Computed values

Q: What does PET-OMat-S (machine-learned potential) give for orthorhombic Y<sub>3</sub>C (space group Immm) (remark: without LO-TO splitting)?
A: The highest Γ-point phonon frequency is 361 cm^-1.

Q: What does GGA-PBEsol give for tetragonal RhCu<sub>4</sub>Al<sub>5</sub> (space group P4/mmm)?
A: The bulk elastic modulus is 141 GPa.

Q: What does r²SCAN give for tetragonal SiS<sub>2</sub>?
A: The shear modulus (VRH average) is 22.15 GPa, the isotropic Young's modulus in the Voigt–Reuss–Hill (VRH) scheme is 53.48 GPa, the stiffness matrix element C11 is 59.82 GPa, the stiffness matrix element C12 is -2.33 GPa and the stiffness matrix element C13 is 29.67 GPa.

Task: estimate the r²SCAN result for orthorhombic Cs<sub>2</sub>Rb<sub>2</sub>AuI<sub>3</sub> (space group Cmmm) (remark: doubtful).
Answer: directionally averaged hole effective mass (harmonic mean) 2.587 m0

Task: estimate the r²SCAN result for orthorhombic Sr<sub>5</sub>Se<sub>4</sub>Te (space group Immm).
Answer: a-axis length 4.491 Å, lattice constant b 6.379 Å, cell parameter along the c axis 22.50 Å, mass per unit volume 4.542 g/cm³, mean nearest-neighbour (NN) spacing 3.140 Å and smallest first-neighbour distance of tellurium 3.189 Å

Q: What does GGA-PBEsol give for Zr<sub>2</sub>InN MAX phase ((0001) biaxial strain, ε = +1.5%) (remark: without LO-TO splitting)?
A: The highest Γ-point phonon frequency is 511 cm^-1.

Task: estimate the HSE result for rhombohedral NbZrSnSe<sub>6</sub> (space group R3) (remark: doubtful: it includes the strain energy of another functional's geometry).
Answer: ΔE<sub>f</sub> -0.88 eV per atom

Task: estimate the optPBE-vdW result for monoclinic InGa<sub>3</sub>S<sub>4</sub>Te<sub>2</sub> (space group Cm).
Answer: conduction-band effective mass 0.23 m0

Q: What does HSE06+D3(BJ) give for orthorhombic OsOI<sub>2</sub> (space group Immm) (remark: without LO-TO splitting)?
A: The highest Γ-point phonon frequency is 828 cm^-1.

Q: What does r²SCAN give for tetragonal NaYW<sub>2</sub>O<sub>8</sub> (space group I-4) (cell parameters taken from NaBiW<sub>2</sub>O<sub>8</sub>)?
A: The calculated bandgap energy is 4.31 eV.

In the lab, BN (hexagonal (layered), P63/mmc) shows a smallest direct gap of 6.42 eV (film, 300 K, photocurrent excitation spectroscopy).
Q: What does r2SCAN+rVV10 give for orthorhombic BN (space group Fmm2) (strained +3% in shear between [100] and [010])?
A: The calculated direct gap E<sub>g</sub>,dir is 5.122 eV.

Q: What does HSE give for monoclinic HfZrTaN<sub>3</sub> (space group C2/c)?
A: The calculated bandgap energy is 0.00 eV.

Q: What does r²SCAN give for tetragonal Rh<sub>3</sub>IrAl<sub>4</sub> (space group P4/mmm)?
A: The mass per unit volume is 9.538 g/cm³, the mean nearest-neighbour (NN) spacing is 2.579 Å, the a-axis length is 2.980 Å, the cell parameter along the c axis is 11.93 Å and the average of the 8 shortest interatomic distances from the Ir site is 2.594 Å.

Task: estimate the GGA-PBEsol result for cubic KBaSb (space group F-43m).
Answer: conduction-band effective mass 0.23 m0

Q: What does GGA-PBEsol give for InHgBi2Sb2 (space group Pm) (remark: without LO-TO splitting)?
A: The highest Γ-point phonon frequency is 121 cm^-1.

Q: What does evGW0@PBEsol give for Ba4BiAsO8 (space group Cmmm) (on the lattice of Ba4BiSbO8)?
A: The calculated direct gap E<sub>g</sub>,dir is 3.083 eV.